1. NbWS4 (space group Cm), -3% uniaxial strain along [010]: rev-vdW-DF2 atomic volume 18 Å^3/atom
2. ScNbN2I2 (space group No. 187): DFT-PBEsol atomic volume 19 Å^3/atom
3. CuGaS2 (space group No. 156), (0001)-plane biaxial strain: -2%: DFT-PBEsol atomic volume 18 Å^3/atom; vs observed: unstrained CuGaS2 (I-42d): volume = 18.72 Å³/atom (diffraction)
4. monoclinic HfO2, at 6 gigapascals: SevenNet-l3i5 (machine-learned potential) atomic volume 11 Å^3/atom; vs observed: HfO2 (P21/c) at ambient pressure: volume = 11.53 Å³/atom (diffraction)